First-principles data

compound; symmetry; system; theory; remark; result; expt.
Ti-Au compound TiAu4; I4/m; -3% [110] uniaxial strain; r2SCAN; -; "length of lattice vector c 4.073 angstrom; density ρ 16.47 g/cm^3; average distance from each atom to its closest neighbor 2.814 angstrom; shortest Au–X distance (X in the first shell) 2.802 angstrom; maximum first-shell Au–neighbour separation r_max 3.023 angstrom; average strain perpendicular to the loading direction 1.237 %"; unstrained TiAu4 (NiMo4 type, I4/m): c = 4.043 Å
Ru-Cu-Ir-Co compound Ru6Cu2IrCo6; Cm; -0.8% [001] uniaxial strain; PBEsol; not the ground state; "electronic DOS in a window of about ±0.4 eV centered on the Fermi energy 1.338 states/eV per atom; spin polarization near the Fermi level -11.94 %; highest spin magnetic moment among all atomic sites 1.317 Bohr magnetons; energy relative to the unstrained structure 1.011 meV per atom; uniaxial stress σ (positive in tension) -3.493 GPa"; -
ZrSiO4; I41/amd; +2% biaxial strain in the (110) plane; PBEsol; -; "energy relative to the unstrained structure 8.363 meV per atom; average in-plane stress (tensile positive) 6.110 GPa"; -
V-Fe-Co-Ni compound VFeCoNi; Pmmm; same cell size and shape as VFeCoAg; WC; doubtful; net magnetization 0.46 μB/atom; -
SrAg2F8; I422; -; PBEsol; -; "n(589 nm) 1.926; extinction coefficient κ (λ = 589 nm) 0.062; n(193 nm) 1.161; extinction coefficient κ (λ = 193 nm) 0.015; onset of the high-absorption region (α ≥ 10/μm) 3.199 eV"; -
AgCdSbS4; I-4; -; PBEsol; -; "GH 10.77 GPa; Young's modulus (Voigt–Reuss–Hill average) 28.16 GPa; stiffness matrix element C11 32.76 GPa; stiffness matrix element C12 14.81 GPa; stiffness matrix element C13 23.19 GPa"; -
Sc3TiSn2N2; P3m1; -0.8% biaxial strain in the (0001) plane; r2SCAN+D3(BJ)-ATM; -; volume per atom 15.9 Å³ per atom; -
Pt-Pd-Fe compound Pt2Pd2Fe5; C2/m; -; MACE-MPA-0 (machine-learned potential); -; ΔEf -0.10 eV atom⁻¹; -
Cs2Pt4SeS5; Cm; -; evGW0@r2SCAN; -; calculated direct band gap 2.317 eV; -
Bi3AsTe6; R3m; -; r2SCAN+rVV10; -; electron effective mass m* 0.15 m₀; -
BaCuTeF; P4/nmm; on the lattice of BaCuSeF; LDA; -; calculated direct band gap 0.779 eV; unstrained BaCuTeF (P4/nmm): band gap = 2.3 eV
tungsten vanadium oxide WV3O8; Cmmm; -; LDA; -; calculated Eg 0.00 eV; -
ordered Hf0.5Zr0.5Fe2; F-43m; -; HSE06; -; calculated Eg 0.00 eV; -
SrTiO3; Amm2; -; AM05; doubtful; hole eff. mass (directional harmonic avg.) 1.125 m₀; -
V-Mn-Fe-Mg compound VMnFeMg; P4_2/mmc; -; r2SCAN; doubtful; "density ρ 5.184 g/cm^3; average distance from each atom to its closest neighbor 2.685 angstrom"; -
manganese titanium antimonide MnTiSb2; P-3m1; ++− spin pattern; HSE06; -; net magnetization 0.35 μB/atom; -